Computed values

Formula; Space group; Case; Method; Remark; Result; experiment
CoPSe (cobalt phosphoselenide); P2_1/c, no. 14; at p = 12 GPa; HSEsol; -; calculated minimum vertical band gap 1.513 eV; -
LiZn2GaS4; I-42m; -2.4% biaxial strain in the (100) plane; SCAN+rVV10; -; calculated minimum vertical band gap 3.029 eV; -
Ba2La2O5; P2_1/c, no. 14; biaxial ε∥ = +1.5%, (001) plane; MGGAC; -; calculated minimum vertical band gap 4.508 eV; -
3R-InAgO2; -; [1-100]–[11-20] shear strain: +2.25%; HSE12s; -; calculated minimum vertical band gap 2.795 eV; unstrained InAgO2 (3-layer polytype, R-3m): smallest direct gap 3.0 eV (powder, diffuse reflectance)
Cd3ZnSe4; P-43m, no. 215; -; hybrid DFT (HSE06); -; "calculated minimum vertical band gap 1.734 eV; reciprocal of the direction-averaged inverse hole effective mass 0.277 m_0"; -
NaLiZrF6; P312; on the lattice of NaLiTiF6; hybrid DFT (HSE06); -; calculated minimum vertical band gap 9.227 eV; -
C4H8N2Se4; C2/m, no. 12; -; PBEsol+D3; doubtful: the gap is so narrow that the bands may be crossed or inverted; calculated minimum vertical band gap 0.490 eV; -
Ag2InGaS4; P-3m1; -; DFT (PBEsol); -; calculated minimum vertical band gap 0.972 eV; -
BiSbOSe2; Cmc2_1, no. 36; lattice parameters set to BiSbOS2 values; DFT (PBEsol); -; calculated minimum vertical band gap 0.728 eV; -
KHCl2; P2_1/m, no. 11; lattice parameters set to TlHCl2 values; BEEF-vdW; doubtful: it relaxed to a cell whose proportions differ from the given one's by over 8%; calculated minimum vertical band gap 4.880 eV; -
Mg3HgSSe3; Pm, no. 6; -; M06-HF; -; "calculated minimum vertical band gap 6.867 eV; median energy of optical transitions 11.82 eV"; -
Ga3AlN3P; R3m, no. 160; -1.5% biaxial strain parallel to (0001), zero out-of-plane strain; DFT (PBEsol); doubtful: the gap is so narrow that the bands may be crossed or inverted; calculated minimum vertical band gap 0.121 eV; -
BaGa2P2O7; R32; -; hybrid DFT (HSE06); doubtful: the cell's symmetry or starting geometry may have kept it from a lower structure; "calculated minimum vertical band gap 4.508 eV; reciprocal of the direction-averaged inverse hole effective mass 1.123 m_0"; -
InGaPSb; P222_1, no. 17; biaxial ε∥ = +1%, (001) plane; PBEsol0; doubtful: the run may have ended in a false, metastable or unconverged electronic or spin state; calculated minimum vertical band gap 0.455 eV; -
Cu4Cd2Ge2SeSTe6; Cm; -; DFT (r2SCAN); doubtful: the gap is so narrow that the bands may be crossed or inverted; calculated minimum vertical band gap 0.145 eV; -
M-niobium(V) oxide; -; +2% strain along [110], no Poisson relaxation; DFT (PBEsol); -; calculated minimum vertical band gap 1.954 eV; unstrained Nb2O5 (orthorhombic, Pbam): band gap 3.5 eV